First-principles data

W4Cr5 (space group I4/mmm) by MACE-MPA-0 (machine-learned potential) => bulk modulus B 296 GPa
CuMn4GaSe8 (space group I-4m2), neutral N interstitial, 28-atom cell by HSE06 hybrid DFT => density of states N(E) averaged over approximately EF ± 0.4 eV 0.251 states/eV per atom, spin polarization P close to the Fermi level 97.80 %, M_tot per cell 31 Bohr magnetons, maximum local spin moment 4.195 Bohr magnetons
Sr₃MgAl₈ (space group R3m), Tl_Al center (site 2 of 4), substituted fraction x = 1/32 by HISS => density of states N(E) averaged over approximately EF ± 0.4 eV 0.451 states/eV per atom
Sc₁₂TiIn₃ (space group P4/mmm), Mg_In center (site 1 of 2), substituted fraction x = 1/6 by DFT (PBEsol) => ΔE_sub 1.4 eV
zircon LuVO₄, Ag_Lu center, substituted fraction x = 1/6 by HSE06 hybrid DFT => calculated maximum bandgap in the neighbourhood of the Fermi energy 2.552 eV, calculated energy of the lowest unoccupied state relative to the highest occupied state 0.000 eV, M_tot per cell 2 Bohr magnetons, maximum local spin moment 0.624 Bohr magnetons [measured: undoped LuVO4 (I41/amd): band gap = 3.79 eV (normal-incidence reflectance maximum)]
Pt₅Zn₃ (space group Cmmm), neutral Zn_Pt center (site 1 of 3), simulation box of 32 atoms by BEEF-vdW => density of states N(E) averaged over approximately EF ± 0.4 eV 0.437 states/eV per atom
Sr₄Mg₃Ag(1 1 0) (space group P4/mmm), t_film = 8.6 Å by r2SCAN meta-GGA => ⟨dNN⟩ 3.442 Å, slab thickness between the outermost nuclei 6.031 Å, minimum atomic pair distance r_min 3.239 Å
Cr₃Ni₅ (space group Cmmm), neutral v_Cr center (next to 4 Cr and 8 Ni), simulation box of 32 atoms by r2SCAN meta-GGA (remark: doubtful) => average outward displacement of the defect's nearest neighbors -0.026 Å, largest displacement of a host atom 0.120 Å
GdPd₂Si(1 0 0) (space group Pnma), t_film = 11.0 Å by HISS (remark: doubtful: it includes the strain energy of another functional's geometry) => surface formation energy 1.7 J/m2
Ti₉In₃O₂ (space group P-3m1), neutral In_Ti center (13-fold site), simulation box of 28 atoms by HSE06 hybrid DFT => density of states N(E) averaged over approximately EF ± 0.4 eV 0.572 states/eV per atom
AuAgF6 (space group P312), neutral Cu interstitial, 24-atom cell, from the pure elements by r2SCAN meta-GGA => formation energy -2.4 eV
PtSSe, P substituting for Se (site 3 of 4) in a sheet, 1 in 12 by r2SCAN+SOC (remark: doubtful: it includes the strain energy of another functional's geometry) => ΔE_sub 1.1 eV